{"compound": "C24H56BiI9N4", "space_group": "P-1", "system": "uniaxial strain ∥ [010]: +3%", "method": "HISS", "calculated minimum direct energy gap [eV]": 3.128, "orientationally averaged effective hole mass (harmonic average) [m₀]": 3.094, "experiment": "unstrained C24H56BiI9N4 (P-1): optical gap = 1.58 eV (absorption onset)"}
{"compound": "InGa3P4", "space_group": "P3m1", "system": "(10-10)-plane biaxial strain: -3%", "method": "HSE06 hybrid DFT", "calculated minimum direct energy gap [eV]": 1.392}
{"compound": "RbZn4P3", "space_group": "R-3m", "method": "HSE06 hybrid DFT", "calculated minimum direct energy gap [eV]": 1.387}
{"compound": "Li2BaNb2O7", "space_group": "I4/mmm", "system": "lattice parameters set to Li2SrNb2O7 values", "method": "HSE06 hybrid DFT", "calculated minimum direct energy gap [eV]": 3.362}
{"compound": "NaBa4Ta3O12", "space_group": "Im-3m", "method": "MN12-SX", "calculated minimum direct energy gap [eV]": 4.870}
{"compound": "Cs4HClBr2", "space_group": "P2/m", "method": "HSE06 hybrid DFT", "calculated minimum direct energy gap [eV]": 4.446}
{"compound": "AuSbO2", "space_group": "R-3m", "system": "(0001)-plane biaxial strain: -3%", "method": "r2SCAN meta-GGA", "remark": "doubtful: the gap is so narrow that the bands may be crossed or inverted", "calculated minimum direct energy gap [eV]": 1.783}
{"compound": "LiSnNO", "space_group": "Pmmn", "system": "lattice parameters set to LiTiNO values", "method": "r2SCAN meta-GGA", "calculated minimum direct energy gap [eV]": 2.780}